First-principles data

SCAN gives AgBiTe2 (I-42d) a hole eff. mass (directional harmonic avg.) of 0.665 m₀.

rev-vdW-DF2 gives rhombohedral ordered Hf0.75Zr0.25S2 (R-3m, No. 166) (uniaxial strain ε = +1.2% along [1-100]) a hole eff. mass (directional harmonic avg.) of 0.753 m₀, an E_strained − E_unstrained of 1.232 meV/atom and a stress along the uniaxial loading direction (positive for tension) of 1.542 GPa.

revTPSS predicts that orthorhombic titania (Pnma, No. 62) has a hole eff. mass (directional harmonic avg.) of 2.981 m₀. In the lab, TiO2 (anatase, I41/amd) shows a hole mass of 0.8 m_e (298 K).

DFT-LDA gives chalcopyrite copper gallium disulfide (I-42d, No. 122) (uniaxial strain ε = +0.75% along [100]) a hole eff. mass (directional harmonic avg.) of 0.390 m₀. Measurements on unstrained CuGaS2 (I-42d) find a hole mass of 0.69 m_e (single crystal, Hall-effect analysis).

DFT (PBEsol) predicts that B-type yttrium(III) oxide (+3% (010) biaxial strain) has a hole eff. mass (directional harmonic avg.) of 1.295 m₀, an E_strained − E_unstrained of 18.75 meV/atom and a mean in-plane normal stress in the tension-positive convention of 7.521 GPa.

DFT (PBEsol) gives K2Sb2SSe3 (P1) (at 8 GPa) (remark: doubtful: the gap is so narrow that the bands may be inverted) a hole eff. mass (directional harmonic avg.) of 0.396 m₀.

DFT (PBEsol) predicts that monoclinic Ca2MnS3 (C2/m, No. 12) (pressurized to 4 GPa) (remark: doubtful) has a hole eff. mass (directional harmonic avg.) of 0.929 m₀.

HSE12 gives CsTlIn2Cl4 (P2/m) (remark: doubtful) a hole eff. mass (directional harmonic avg.) of 1.313 m₀.

r2SCAN meta-GGA gives LiP3O8 (C2/m) a hole eff. mass (directional harmonic avg.) of 1.733 m₀ and a median ħω of optical transitions of 13.84 eV.

r2SCAN meta-GGA gives triclinic HgGa2SSe3 (P1, No. 1) a hole eff. mass (directional harmonic avg.) of 0.343 m₀.

HSE06+D3 gives triclinic CI5NS2 (P-1, No. 2) (remark: doubtful: two programs disagree under rev-vdW-DF2) a hole eff. mass (directional harmonic avg.) of 3.225 m₀.

mBJ gives AgBi3O6 (P2/m) (remark: doubtful) a hole eff. mass (directional harmonic avg.) of 2.834 m₀.

BEEF-vdW gives monoclinic SBN50 (P2/m, No. 10) (-1.2% (100) biaxial strain) (remark: doubtful) a hole eff. mass (directional harmonic avg.) of 1.885 m₀.

mTASK predicts that monoclinic C18H10Cl2O2S2 (P21/c, No. 14) (remark: doubtful) has a hole eff. mass (directional harmonic avg.) of 3.816 m₀.

DFT-LDA predicts that BSeS (P-1) has a hole eff. mass (directional harmonic avg.) of 0.739 m₀, a GH of 12.35 GPa, a Young's modulus (Voigt–Reuss–Hill average) of 30.40 GPa and a Poisson's ratio (Hill) of 0.231.

r2SCAN meta-GGA predicts that triclinic C14H14Cl2HgN2O (P-1, No. 2) (pressurized to 3 GPa) has a hole eff. mass (directional harmonic avg.) of 3.567 m₀.

TASK gives trigonal Ca3HfMn2O9 (P-3m1, No. 164) (cell parameters taken from Sr3HfMn2O9) a hole eff. mass (directional harmonic avg.) of 1.340 m₀ and a highest spin moment of any atom of 2.995 μB.

MS2 gives monoclinic Ca2HgO2Cl2 (C2/m, No. 12) a hole eff. mass (directional harmonic avg.) of 1.586 m₀.

TASK gives rhombohedral CTl4Cl6O (R3m, No. 160) a hole eff. mass (directional harmonic avg.) of 1.228 m₀.

DFT (PBEsol) predicts that cubic Cs2AgRhCl6 (Fm-3m, No. 225) has a hole eff. mass (directional harmonic avg.) of 2.811 m₀.

DFT-LDA gives monoclinic C6HCl2N3O6 (C2, No. 5) (pressurized to 1.5 GPa) (remark: doubtful) a hole eff. mass (directional harmonic avg.) of 4.128 m₀.

N12 gives rhombohedral KTlI2 (R-3m, No. 166) (pressurized to 6 GPa) a hole eff. mass (directional harmonic avg.) of 0.585 m₀.

SCAN gives monoclinic Lu2ScAlO6 (C2/m, No. 12) a hole eff. mass (directional harmonic avg.) of 1.258 m₀.

DFT (PBEsol) predicts that tetragonal Ca2TeSO8 (P-4m2, No. 115) (remark: doubtful) has a hole eff. mass (directional harmonic avg.) of 8.109 m₀.

LAK predicts that alpha-tin(II) sulfide (Pnma, No. 62) (+1.6% (001) biaxial strain) has a hole eff. mass (directional harmonic avg.) of 0.529 m₀. In the lab, unstrained SnS (orthorhombic, Pnma) shows a hole mass of 0.95 m_e (density-of-states).

DFT-LDA gives C26H8Br2F14N2O4 (P-1) (at 0.5 GPa) (remark: doubtful) a hole eff. mass (directional harmonic avg.) of 4.680 m₀.

r2SCAN meta-GGA predicts that RbCaH3 (Pm-3m) has a hole eff. mass (directional harmonic avg.) of 1.638 m₀.

SG4 gives Xe (P63/mmc) (at 2 GPa) a hole eff. mass (directional harmonic avg.) of 1.143 m₀.

optB86b-vdW gives trigonal CsZnCoH6 (P312, No. 149) (pressurized to 3 GPa) a hole eff. mass (directional harmonic avg.) of 2.402 m₀.

SOGGA predicts that triclinic C2H7N3S2 (P-1, No. 2) (pressurized to 2 GPa) (remark: doubtful) has a hole eff. mass (directional harmonic avg.) of 3.517 m₀.

r2SCAN meta-GGA gives monoclinic CdHgZn6Te8 (Cm, No. 8) (uniaxial ε_[010] = +3%, ε⊥ = 0) a hole eff. mass (directional harmonic avg.) of 0.264 m₀, an E_strained − E_unstrained of 5.759 meV/atom and a stress along the uniaxial loading direction (positive for tension) of 2.075 GPa.

TPSS predicts that tetragonal Ba2MoWO8 (I-4, No. 82) (remark: doubtful) has a hole eff. mass (directional harmonic avg.) of 3.340 m₀.